α-cobalt(II) iodide, gap: G0W0, wavelength: 365, period: 100, width: 30, height: 150
functional: r2SCAN+rVV10 with the gap of VASP's G0W0 from r2SCAN, with independent particles
refractive index n of the film at 365 nm: 2.76
imaginary part of the film's refractive index at 365 nm: 0.48

chalcopyrite CuBSe2
functional: Boltzmann equation in r2SCAN
coherence fraction κ_C/(κ_P + κ_C) at 300 K from r2SCAN BTE calculations: 2.64 %
ratio of κ_L in the most conductive direction to that in the least conductive at 300 K (Boltzmann transport, r²SCAN): 1.15
smallest eigenvalue of the κ_L tensor at 300 K (r2SCAN-BTE): 6.92 W/m-K
r2SCAN BTE mode-averaged phonon linewidth normalized by frequency at 300 K: 1.38 %
average lattice thermal conductivity at 300 K from the Boltzmann transport equation with r2SCAN: 7.27 W/m-K

Sc4Ag3Ga in Im-3m, #229
functional: Meep, on r2SCAN
wire-grid PER at 248 nm: 31.4 dB
wire-grid transmission for the passed polarisation at 248 nm: 44 %

YCu2Ge2 in I4/mmm, #139
functional: DFT-PBEsol
formation energy: -0.57 eV per atom

Ca3Ta2O8 in I41/a, #88, (121) face
functional: DFT-r2SCAN
specific surface energy: 0.84 J m-2

AlSiO3 in P-31m, #162
functional: DFT-HSE06
calculated minimum vertical gap between the valence and conduction bands: 7.19 eV
ρ: 3.19 g/cm³
decomposition energy ΔE_d (compound minus competing phases): 84 meV per atom

SrCuSn2 in Cmcm, #63
functional: DFT-r2SCAN
cell volume per atom: 25.5 Å³ per atom
experiment: volume = 25.24 Å³/atom (diffraction)

LiCuO in I4/mmm, #139, (210) face
functional: DFT-r2SCAN
specific surface energy: 0.63 J m-2

MgNb2O6 (magnesium niobate) in Pbcn, #60
functional: derived from first-order quasi-harmonic phonons in HSE06 (with r2SCAN's k-mesh correction)
thermoelastic relaxation strength at 300 K (HSE06): 6.78 parts per thousand

dimorphite (tetraarsenic trisulfide)
functional: r2SCAN+rVV10
ρ: 3.55 g/cm³
decomposition energy ΔE_d (compound minus competing phases): 16 meV per atom
crystal binding energy relative to isolated atoms: 3.19 eV per atom
experiment: density = 3.51 g/cm³ (dimorphite I)

MgInGaTe4 in I-4, #82
functional: r2SCAN, harmonic
lowest zone-center optical phonon frequency from r2SCAN (imaginary modes shown as negative): 55 1/cm
highest Γ-point phonon frequency without LO-TO splitting (r2SCAN): 249 1/cm
minimum r2SCAN phonon frequency at cell-doubling zone-boundary points (negative if imaginary): 32 1/cm
frequency of the most unstable phonon mode from r2SCAN (negative, or 0 if all modes are stable): 0 1/cm
highest phonon frequency calculated with r2SCAN: 262 1/cm
average phonon frequency (r2SCAN): 127 1/cm

MgAl2O4 (magnesium aluminate) in Fd-3m, #227, temperature: 300
functional: Boltzmann equation in PET-MAD, on a structure that the potential relaxed and DFT didn't
average lattice thermal conductivity at 300 K from the Boltzmann transport equation with a machine-learned potential: 33.51 W/m-K
highest principal lattice thermal conductivity at 300 K from the Peierls–Boltzmann equation with a machine-learned force field: 33.51 W/m-K
lowest directional lattice thermal conductivity at 300 K from the Boltzmann transport equation with a machine-learning interatomic potential: 33.51 W/m-K
κ_L anisotropy (max/min) at 300 K from the phonon BTE with an ML potential: 1.00
MLIP-BTE average κ_lat at 300 K with no isotope scattering: 33.98 W/m-K
average phonon linewidth as a percentage of frequency at 300 K from a BTE calculation with a machine learning potential (MLP): 0.79 %
experiment: thermal conductivity = 15.1 W/(m K) (spinel, ceramic)

Ba2In2Se5 in Pbca, temperature: 300
functional: Boltzmann equation in PBEsol
PBEsol-BTE average phonon linewidth normalized by frequency at 300 K: 2.22 %
κ_C/(κ_P + κ_C) at T = 300 K (PBEsol phonon BTE): 27.95 %

Na2Zn2Si2O7 in Ama2, #40
functional: r2SCANh
formation energy: -2.44 eV per atom

Si2Te in P2/c
functional: HSE06+D3
formation energy: 0.04 eV per atom

Gd2Cu2As3O in P21/m, (10-3) surface
functional: DFT-r2SCAN
E_vac − E_F: 3.76 eV